When titanium tin oxide (TiSnO4) [Cm] (evaluated at temperature T = 600 K) is calculated with DFT (r2SCAN), the κ_lat is 4.5 W/m-K, the κ_L (isotopically pure) is 4.6 W/m-K, the phonon thermal conductivity for a grain size of 100 nm is 3.7 W/m-K, the lattice thermal diffusivity α_L is 1.4 mm²/s, the C_V is 3.36 MJ/(m³ K) and the C_v-weighted anharmonic phonon linewidth as % of frequency is 5.0. When B2 InRh (evaluated at temperature T = 300 K) is calculated with DFT (r2SCAN) (remark: metallic, and in good metals electrons carry most of the heat; the lattice part leaves out scattering by electrons, so may be too high), the κ_lat is 9.4 W/m-K, the κ_L (isotopically pure) is 9.4 W/m-K, the phonon thermal conductivity for a grain size of 100 nm is 7.5 W/m-K, the lattice thermal diffusivity α_L is 3.9 mm²/s, the C_V is 2.42 MJ/(m³ K) and the C_v-weighted anharmonic phonon linewidth as % of frequency is 1.4. We ran DFT (r2SCAN) on thorium tantalum oxide (ThTa2O7) [C2/m] (evaluated at temperature T = 300 K) and found that its κ_lat is 2.9 W/m-K, its κ_L (isotopically pure) is 2.9 W/m-K, its phonon thermal conductivity for a grain size of 100 nm is 2.5 W/m-K, its lattice thermal diffusivity α_L is 1.2 mm²/s, its C_V is 2.51 MJ/(m³ K) and its C_v-weighted anharmonic phonon linewidth as % of frequency is 5.2. In the lab, AgGaS2 (I-42d) shows a thermal conductivity of 1.5 W/(m K) (in the basal plane, 300 K) and a thermal conductivity of 1.4 W/(m K) (along c, 293 K). We ran DFT (r2SCAN) on chalcopyrite AgGaS2 [I-42d] (at 300 K) and found that its phononic part of the thermal conductivity for heat flow along the crystallographic a axis is 1.1 W/m-K, its b-direction phonon thermal conductivity k_ph is 1.1 W/m-K and its lattice part of the thermal conductivity along c is 0.95 W/m-K. When Ca3Te2S [P-3m1] (evaluated at temperature T = 300 K) is calculated with r2SCAN+rVV10, the phononic part of the thermal conductivity for heat flow along the crystallographic a axis is 4.6 W/m-K, the b-direction phonon thermal conductivity k_ph is 4.6 W/m-K and the lattice part of the thermal conductivity along c is 4.5 W/m-K. We ran r2SCAN+rVV10 on thallium actinium iodide (TlAcI) [R-3m] (evaluated at temperature T = 300 K) and found that its phononic part of the thermal conductivity for heat flow along the crystallographic a axis is 2.7 W/m-K, its b-direction phonon thermal conductivity k_ph is 2.7 W/m-K and its lattice part of the thermal conductivity along c is 0.61 W/m-K. When Sr2ZnSbN [P21/m] (at 600 K) is calculated with r2SCAN+rVV10, the κ_lat is 1.5 W/m-K, the κ_L (isotopically pure) is 1.6 W/m-K, the phonon thermal conductivity for a grain size of 100 nm is 1.3 W/m-K, the lattice thermal diffusivity α_L is 0.95 mm²/s, the C_V is 1.64 MJ/(m³ K) and the C_v-weighted anharmonic phonon linewidth as % of frequency is 4.8. When perovskite-type Ta2CuO6 [Pmmm] (evaluated at temperature T = 300 K) is calculated with DFT (r2SCAN), the κ_lat is 9.6 W/m-K, the κ_L (isotopically pure) is 9.7 W/m-K, the phonon thermal conductivity for a grain size of 100 nm is 6.8 W/m-K, the lattice thermal diffusivity α_L is 3.6 mm²/s, the C_V is 2.68 MJ/(m³ K) and the C_v-weighted anharmonic phonon linewidth as % of frequency is 1.9.